{"compound": "BaSrHf2O6", "space_group": "No. 225", "method": "DFT-PBEsol", "remark": "doubtful", "directionally averaged hole effective mass (harmonic mean) [m_e]": 1.214}
{"compound": "Ti2Rh5Co2Al5", "space_group": "P4mm", "method": "DFT-PBEsol", "magnetization M [μ_B/atom]": 0.02}
{"compound": "PbVO2S", "space_group": "No. 123", "system": "external pressure of 9 GPa", "method": "BLYP", "magnetization M [μ_B/atom]": 0.19}
{"compound": "AgCuAl2O4", "space_group": "No. 187", "system": "external pressure of 9 GPa", "method": "DFT-PBEsol", "cell volume per atom [Å³/atom]": 10.0}
{"compound": "α-NiS", "method": "r2SCAN+rVV10", "density of states N(E) averaged over approximately EF ± 0.2 eV [states/eV per atom]": 0.635, "average band velocity magnitude at EF [10⁵ m/s]": 3.533}
{"compound": "In2GaSb3", "space_group": "No. 119", "method": "PET-OMat-S (machine-learned potential)", "ΔHf [eV per atom]": -0.11}
{"compound": "CuS", "space_group": "No. 131", "system": "uniaxial ε_[110] = +1%, ε⊥ = 0", "method": "DFT (LDA)", "density of states N(E) averaged over approximately EF ± 0.2 eV [states/eV per atom]": 0.362, "average band velocity magnitude at EF [10⁵ m/s]": 6.663, "strain energy [meV per atom]": 0.443, "applied uniaxial stress (σ > 0 for tension) [GPa]": 0.777}
{"compound": "NbOTe", "space_group": "No. 31", "system": "external pressure of 10 GPa", "method": "DFT-PBEsol", "cell volume per atom [Å³/atom]": 16.4}
{"compound": "Eu3Ga2P4", "space_group": "No. 15", "method": "PBE+U", "ΔHf [eV per atom]": -0.89}
{"compound": "MgZn3O4", "space_group": "Pmm2", "system": "+1.6% uniaxial strain along [100]", "experiment": "MgZn3O4 (alloy, P63mc): band gap 3.83 eV (film, optical absorption)", "method": "GW (G0W0 from PBE)", "calculated energy gap [eV]": 2.38}
{"compound": "ilmenite-type MnSnO3", "method": "DFT-HSE06", "remark": "doubtful: the step to a band edge, which was taken from another method's bands, may not hold here", "calculated energy gap [eV]": 2.16}
{"compound": "Rb2FBr", "space_group": "No. 127", "system": "external pressure of 2 GPa", "method": "DFT-PBE", "lowest zone-center optical phonon frequency (negative if imaginary) [cm⁻¹]": -30.41, "relative permittivity εr (electronic contribution, averaged over directions)": 2.539}
{"compound": "In4PAs2Sb", "space_group": "Pmm2", "method": "DFT-r2SCAN", "calculated energy gap [eV]": 0.00}
{"compound": "In4GaP3Sb2", "space_group": "No. 8", "method": "DFT-PBEsol", "remark": "without LO-TO splitting", "maximum zone-center phonon frequency (no LO-TO splitting) [cm⁻¹]": 330}
{"compound": "SnSb2Te4", "system": "2D sheet, biaxially strained in plane by +1.5%", "method": "revPBE+D3", "electron effective mass m* [m_e]": 0.11}
{"compound": "rocksalt CdTe", "space_group": "No. 225", "system": "-1.5% uniaxial strain parallel to [110]", "experiment": "unstrained CdTe (F-43m): band gap 1.45 eV (298 K)", "method": "DFT-PBE", "calculated energy gap [eV]": 0.00}
{"compound": "Zr2Cr2Ni2Si5", "space_group": "No. 72", "method": "DFT-PBE", "cell volume per atom [Å³/atom]": 13.8}
{"compound": "GeCTe4", "space_group": "No. 5", "method": "WC", "calculated energy gap [eV]": 0.28}
{"compound": "wurtzite BeSe", "method": "DFT-r2SCAN", "stiffness matrix element C33 [GPa]": 184.7, "stiffness matrix element C44 [GPa]": 46.66}
{"compound": "layered perovskite Sr2TiO4", "system": "+1.5% biaxial strain parallel to (100), zero out-of-plane strain", "experiment": "unstrained Sr2TiO4 (I4/mmm): highest zone-centre phonon 578 cm⁻¹ (powder, Raman)", "method": "DFT-PBEsol", "remark": "without LO-TO splitting", "maximum zone-center phonon frequency (no LO-TO splitting) [cm⁻¹]": 535}
{"compound": "Al4TeSeS2", "space_group": "No. 156", "system": "at the lattice parameters of Ga4TeSeS2", "method": "MACE-MPA-0+D3(BJ) (machine-learned potential)", "G_VRH [GPa]": 15.35, "Hill-averaged Young's modulus [GPa]": 39.60, "stiffness matrix element C11 [GPa]": 59.58, "stiffness matrix element C12 [GPa]": 22.27, "stiffness matrix element C13 [GPa]": 19.66, "stiffness matrix element C33 [GPa]": 44.07}
{"compound": "Sn2SSe3", "space_group": "No. 164", "system": "+1% uniaxial strain parallel to [1-100]", "method": "PBE+D3(BJ)", "directionally averaged hole effective mass (harmonic mean) [m_e]": 0.599, "strain energy [meV per atom]": 0.704, "applied uniaxial stress (σ > 0 for tension) [GPa]": 0.923}
{"compound": "NbZrS2Te2", "space_group": "P-6m2", "method": "DFT (LDA)", "density of states N(E) averaged over approximately EF ± 0.2 eV [states/eV per atom]": 0.870}
{"compound": "sinoite (Si2N2O)", "system": "-0.5% uniaxial strain parallel to [001]", "method": "PET-OMAD-S+D3(BJ) (machine-learned potential)", "strain energy [meV per atom]": 0.246, "applied uniaxial stress (σ > 0 for tension) [GPa]": -1.354}
{"compound": "Hg2B", "space_group": "No. 58", "system": "at the lattice parameters of Ag2B", "method": "DFT-PBE", "density of states N(E) averaged over approximately EF ± 0.2 eV [states/eV per atom]": 0.329}
{"compound": "Li6CdO4", "space_group": "No. 137", "method": "DFT-PBE", "volumetric mass density [g cm⁻³]": 3.255, "average nearest-neighbor distance ⟨dNN⟩ [Å]": 1.963, "lattice constant a [Å]": 6.824, "lattice constant c [Å]": 4.777, "⟨dNN⟩ (Cd site, 4-fold coordination) [Å]": 2.210}
{"compound": "CsPbClBr2", "space_group": "No. 123", "system": "external pressure of 2 GPa", "experiment": "CsPbClBr2 (alloy, Pnma) at ambient pressure: band gap 2.59 eV", "method": "DFT-HSE06", "calculated minimum direct band gap [eV]": 2.213}
{"compound": "zincblende MgTe", "experiment": "band gap 3.6 eV", "method": "GW (G0W0 from PBEsol)", "calculated energy gap [eV]": 3.59}
{"compound": "bcc Fe", "experiment": "C12 141 GPa (α, single crystal), C44 118 GPa (single crystal, 300 K), ordered moment 2.22 μB (bcc, for Fe, polarised neutron diffraction), Poisson's ratio 0.288 (polycrystal, 300 K, Voigt-Reuss-Hill average of single-crystal data), longitudinal speed of sound 5.95 km/s (polycrystal, 295 K), transverse speed of sound 3220 m/s, or 3.22 km/s", "method": "DFT-r2SCAN", "stiffness matrix element C12 [GPa]": 150.7, "stiffness matrix element C44 [GPa]": 98.28, "maximum local spin moment [μB]": 2.736, "Poisson's ratio from the Hill-averaged bulk and shear moduli": 0.331, "longitudinal acoustic velocity (polycrystalline average) [km s⁻¹]": 5.801, "transverse elastic wave velocity in the polycrystal [km s⁻¹]": 2.915}
{"compound": "SnSiC2", "space_group": "P63mc", "method": "GW (G0W0 from PBE)", "calculated minimum direct band gap [eV]": 2.851}
{"compound": "Ni2PCl", "space_group": "P-4m2", "method": "DFT (LDA)", "ΔHf [eV per atom]": -0.34}
{"compound": "Au", "experiment": "C44 42 GPa (fcc), Poisson's ratio 0.42, longitudinal speed of sound 3.24 km/s (approximate), transverse speed of sound 1200 m/s (293 K, hard drawn), Debye temperature 165 K (fcc, 0 K, calorimetric)", "method": "DFT-PBE", "stiffness matrix element C44 [GPa]": 30.47, "Poisson's ratio from the Hill-averaged bulk and shear moduli": 0.432, "longitudinal acoustic velocity (polycrystalline average) [km s⁻¹]": 3.094, "transverse elastic wave velocity in the polycrystal [km s⁻¹]": 1.071, "elastic-constant Debye temperature TD [K]": 138.8}